With DFT (PBEsol), we obtain for MgAs$_{2}$ (space group I4$_{1}$22) (P = 2 GPa) a lowest optical phonon at the zone centre (negative if imaginary) of 70.99 cm⁻¹, a mean lattice thermal conductivity at 300 K of 3.037 W/(m K), a lattice thermal conductivity across the c axis at 300 K of 2.482 W/(m K), a lattice thermal conductivity along the c axis at 300 K of 4.146 W/(m K) and a mean lattice thermal conductivity at 300 K with a single isotope of each element of 3.050 W/(m K).
With optB88-vdW, we obtain for Zr4TiGa (space group P4/mmm) a density of states within about 0.2 eV of the Fermi level of 1.156 states/eV per atom.
Calculations on half-Heusler VRuSb with DFT (PBEsol) (remark: without LO-TO splitting) yield a top optical phonon of 241 cm-1.
Calculations on ZrTa$_{2}$Mo (space group P4/mmm) with PET-OMat-S (machine-learned potential) yield a bulk modulus of 151 GPa.
With MACE-MPA-0 (machine-learned potential), we obtain for ordered PbSe$_{0.25}$Te$_{0.75}$ (space group P4/mmm) ((110)-plane biaxial strain: -1.5%) an energy relative to the unstrained cell of 5.051 meV/atom and a mean in-plane stress, positive in tension of -1.647 GPa.
Calculations on RbPbSbCl$_{6}$ (space group P312) (P = 1 GPa) with DFT (r2SCAN) yield a calculated band gap of 3.25 eV.
Calculations on Ba4SeS3I4 (space group C2) with hybrid DFT (HSE06) yield a mean distance from S to its nearest neighbour of 2.146 Å and a mean distance from Se to its nearest neighbour of 2.238 Å.
With DFT (r2SCAN), we obtain for B1 BaO (P = 2 GPa) (remark: without LO-TO splitting) a top optical phonon of 119 cm-1. As measured, BaO (Fm-3m) at ambient pressure has a highest zone-centre phonon of 146 cm⁻¹ (infrared TO mode).
With DFT (PBEsol), we obtain for SrPb$_{4}$Se$_{4}$S (space group Immm) (remark: doubtful) a mean electronic relative permittivity of 15.66 and a long-wavelength refractive index (mean over directions) of 3.957.
With optB88-vdW, we obtain for TiNbMoCu (space group F$\bar{4}$3m) ((001)-plane biaxial strain: -0.5%) a calculated band gap of 0.00 eV.
Calculations on Rb2CaCl4 (space group I4/mmm) with DFT (PBEsol) yield a bulk modulus of 20 GPa.
Calculations on Sc$_{4}$PSe$_{3}$ (space group Pm$\bar{3}$m) ((111)-plane biaxial strain: -2%) with DFT (r2SCAN) (remark: doubtful) yield a density of states within about 0.2 eV of the Fermi level of 0.455 states/eV per atom.